Calculated properties

## Li₂PtGa [F4̄3m]
AM05 results
mean atomic volume: 13.4 Å^3/atom
lab value: volume = 13.97 Å³/atom (diffraction)

## 4H-metallic silver, -2% (0001) biaxial strain
HSE06 results
mean atomic volume: 17.3 Å^3/atom
lab value: unstrained Ag (P63/mmc): volume = 18.04 Å³/atom (diffraction)

## AgCuGa₂Se₄ [I4̄], under 4 GPa
r²SCAN+SOC results
mean atomic volume: 22.1 Å^3/atom

## Cd2HgZn2S5 [R3m]
r2SCAN results
mean atomic volume: 23.1 Å^3/atom